r2SCAN+D3(BJ) predicts that C14H10Al2Cl4O4 (P-1) (remark: without LO-TO splitting) has a highest-frequency Γ mode without LO–TO splitting of 3212 1/cm.

rVV10 predicts that C<sub>14</sub>H<sub>14</sub>N<sub>4</sub>O<sub>6</sub> (No. 2) (under an applied pressure of 6 GPa) (remark: without LO-TO splitting) has a highest-frequency Γ mode without LO–TO splitting of 3325 1/cm.

PET-OMat-S (machine-learned potential) predicts that NdBiTe (P4/nmm) (remark: without LO-TO splitting) has a highest-frequency Γ mode without LO–TO splitting of 121 1/cm.

LDA predicts that indium mononitride (InN) ((0001)-plane biaxial strain: +2.25%, cell clamped out of plane) (remark: without LO-TO splitting) has a highest-frequency Γ mode without LO–TO splitting of 548 1/cm. In the lab, InN (F-43m) shows a highest zone-centre phonon of 457 cm⁻¹ (film, Raman scattering).